| formula | space group | functional | remark | magnetic moment [μB per atom] | experimental value |
|---|---|---|---|---|---|
| Gd(NO3)(OH)2 | P21 | vdW-DF2 | in its own antiferromagnetic order | 0.00 | - |
| L21 Co2TiAl | - | revTPSS | - | 0.25 | saturation moment per atom 0.175 μB (L2_1) |
| GdSi | Pnma | HSEsol | - | 3.75 | saturation moment per atom 3.65 μB (single crystal, in a saturating field, 4.2 K, pulsed-field magnetization up to 40 T) |
| CoGa3 | P42/mnm | r2SCAN+rVV10 | - | 0.00 | - |
| TiAu2 | I4/mmm | optB86b-vdW | in its own antiferromagnetic order | 0.00 | - |
| cubic GaV4S8 | - | HSEsol | - | 0.54 | saturation moment per atom 0.062 μB |
| C15 ZrMo2 | Fd-3m | revPBE | - | 0.00 | - |
| jamesonite Pb4FeSb6S14 | - | LAK | it relaxed far from the starting structure; in its own antiferromagnetic order | 0.00 | - |
| Heusler Co2TiGa | - | HSE06 | in its own antiferromagnetic order | 0.00 | saturation moment per atom 0.1875 μB |
| PdCrO2 | R-3m | PBE | in its own antiferromagnetic order | 0.00 | - |
| CuCd(SeO3)2 | P21/c | HSEsol | in its own antiferromagnetic order | 0.00 | - |
| tetragonal CeC2 | I4/mmm | OFR2 | - | 0.00 | - |
| tetragonal CsO2 | I4/mmm | revPBE | - | 0.33 | - |
| B2 HoRh | - | vdW-DF3-opt2 | 4f moments left out | 0.00 | - |
| monoclinic CePO4 | - | r²SCAN | - | 0.17 | - |
| C15 TaCo2 | Fd-3m | revPBE | - | 0.24 | - |